Computed values

| Compound | Space group | expt. | Functional | Remark | Result |
|---|---|---|---|---|---|
| Y3RhPd2In2Sn | Amm2 | - | DFT-r2SCAN | - | tin 5p density of states at the Fermi energy per eV per tin atom 0.48 |
| tetragonal Zr<sub>2</sub>WNi | #123 | - | DFT-r2SCAN | - | CIELAB lightness L* 81; CIE 1976 a* coordinate -1; b* 6; C* value in CIELAB color space 6 |
| monoclinic LaMg<sub>9</sub>Ni<sub>3</sub> | #12 | - | DFT-r2SCAN | - | unscreened plasma energy of the conduction electrons 3.41 eV; smallest principal value of unscreened ħω_p 3.08 eV; energy of the lowest plasmon mode 11.62 eV; −Re(ε)/Im(ε) at a wavelength of 633 nm 0.32; solar absorptance of an opaque sample 32 %; visible light transmittance of a 10 nm film 22 % |
| monoclinic Cr<sub>3</sub>CoP<sub>4</sub> | #6 | - | DFT-r2SCAN | - | saturation magnetic polarisation J<sub>s</sub> 0.34 T; spin polarization at E<sub>F</sub> 76 % |
| C14H6AgN7O3 | Cm | - | r2SCAN+rVV10 | - | electron DOS mass m<sub>de</sub> 6.6 m_0; N<sub>c</sub> at 300 K 4.2e+20 per cm³; CB1–CB2 separation 0.00 eV; hole mass 2.5 m_0; hole density-of-states effective mass 8.6 m_0; N<sub>V</sub> (300 K) 6.3e+20 per cm³ |
| monoclinic GaAlCrF<sub>6</sub> | #5 | - | r2SCAN+U | - | N<sub>V</sub> (300 K) 1.3e+21 per cm³; splitting between the top valence band and the next same-spin band 0.80 eV; absolute VBM↑–VBM↓ separation 1.86 eV |
| monoclinic Li<sub>3</sub>Ag<sub>3</sub>CuF<sub>8</sub> | #12 | - | DFT-HSE06 | - | largest absolute integrated magnetization in any Cu atomic sphere 0.82 μB |
| Ti10Ga3As3 | P-62m | - | DFT-r2SCAN | - | Im ε<sub>inter</sub> at ħω = 0.5 eV 47; Im ε<sub>inter</sub> at ħω = 0.75 eV 35; Im ε<sub>inter</sub> at ħω = 1 eV 31; Im ε<sub>inter</sub> at ħω = 1.25 eV 31; Im ε<sub>inter</sub> at ħω = 1.5 eV 31; Im ε<sub>inter</sub> at ħω = 2 eV 23 |
| monoclinic C<sub>4</sub>H<sub>14</sub>Cl<sub>4</sub>N<sub>2</sub>Sn | #14 | volume = 11.67 Å³/atom (202 K, diffraction) | r2SCAN+rVV10 | - | cell volume per atom 11.2 A^3/atom |
| orthorhombic TlLu<sub>2</sub>CuS<sub>4</sub> | #63 | - | DFT-r2SCAN | - | calculated minimum direct band gap 1.52 eV; calculated fundamental gap including spin–orbit effects 1.15 eV |
| PaRuB4 | Cmmm | - | DFT-r2SCAN | - | mean atoms-in-molecules (AIM) charge on Pa 1.90 e; mean atoms-in-molecules (AIM) charge on Ru -0.01 e; mean atoms-in-molecules (AIM) charge on B -0.47 e |
| Mn5Ni | Amm2 | - | DFT-r2SCAN | - | smallest manganese–manganese separation d<sub>min</sub> 2.51 Å; shortest Mn–Ni distance 2.59 Å |
| Ca2Pd3Al9 | Cmcm | - | DFT-r2SCAN | - | calcium 3d density of states at the Fermi energy per eV per calcium atom 0.27; palladium 4d density of states at the Fermi energy per eV per palladium atom 0.062; aluminum 3p density of states at the Fermi energy per eV per aluminum atom 0.14 |
| Ti2TaPt3 | Imma | - | DFT-r2SCAN | - | saturation magnetic polarisation J<sub>s</sub> 0.14 T; spin polarization at E<sub>F</sub> 9 % |
| tetragonal SrMgInGe<sub>2</sub> | #119 | - | DFT-r2SCAN | - | shear elastic modulus 20.8 GPa; Young modulus 54.8 GPa; Poisson ratio (ν) 0.32; crystal density 5.11 g/cm^3; bulk modulus 50.8 GPa; elastic anisotropy index Aᵁ 1.3 |
| trigonal TlDyCdCl<sub>6</sub> | #163 | - | r2SCAN+rVV10 shifted to the HSE06 gap | 4f levels left out | photon energy at which the direct absorption coefficient reaches 1 μm⁻¹ 5.01 eV; calculated energy difference ΔE (absorption onset minus band gap) 0.34 eV; photon energy at which the direct absorption coefficient reaches 10 μm⁻¹ 5.72 eV; α at 589 nm (direct transitions only) 0.00 per μm; maximum theoretical PV efficiency for a 0.5-micrometer-thick absorber (direct absorption only) 0.0 % |